Simulation summary

Compound; Symmetry; System; Functional; Remark; Volume [Å³ per atom]; measured
Zr6Zn2P; P-62m; -; PET-MAD-S 1.6 (machine-learned potential); -; 19.9; -
AlAsSiSe; P3m1, trigonal; uniaxial strain ε = +2% along [11-20]; PET-MAD-S 1.6+D3(BJ) (machine-learned potential); -; 23.8; -
Fe8Ga2AlZn; P-1, triclinic; -; HSE06; -; 12.8; -
ordered Cs0.5Rb0.5CdP; P4mm, tetragonal; under biaxial strain of +1.6% in the (001) plane; LDA; -; 27.0; -
Rb3NbSe4; I-43m, cubic; -; HSE06; -; 37.1; -
CdNSe2S; P-1, triclinic; -; r2SCAN+D3(BJ); -; 20.0; -
La6Cu3Ni; Amm2, orthorhombic; uniaxial strain ε = -0.5% along [010]; r2SCAN; -; 26.7; -
Fr2MoOI5; I4mm; -; HSE06; not the ground state; 45.5; -
BaNi2Sn2O7; I4/mmm, tetragonal; -; rigid-ion Morse (force field); not the ground state; 12.2; -
α-quartz GeO2; P3121; -; WC; -; 13.3; volume 13.53 Å³/atom (diffraction)
Na3Li3TePo2; Imm2, orthorhombic; uniaxial strain ε = +0.75% along [001]; r2SCAN; -; 29.6; -
ScInSnAl; Pmmm; -; HSE06; -; 21.4; -
Mg2Zn2S3Se; P3m1; -; HSE06; -; 22.2; -
RbCrF6; R-3; -3.6% biaxial strain in the (0001) plane; HSE06; -; 15.6; -
ordered MgHf0.5Zr0.5N2; P2/m, monoclinic; -; PET-OMat-S (machine-learned potential); -; 11.5; -
MgYSn2; P4/mmm, tetragonal; -; HSEsol; -; 23.8; -
ordered Zr2Si0.5Ge0.5; I422, tetragonal; -; TM; -; 19.4; -
Sc3ZnGa2; P4/mmm, tetragonal; -; r2SCAN; -; 18.5; -
Al3AsSb2; P3m1; at 0.5 GPa; MS-PBEl; -; 27.5; -
ordered Ge0.5Si0.5C; P-4m2, tetragonal; pressurized to 5 GPa; PBEsol; -; 10.8; -
Lu4TeS5; Pm; -; vdW-DF2; -; 27.3; -
TiCuAl2; P4/mmm; -; LAK; -; 14.8; -
CaZn4Se5; I-4m2, tetragonal; -; PBEsol; -; 24.4; -
Li3CoO4; Cmmm, orthorhombic; -; PBEsol; not the ground state; 7.9; -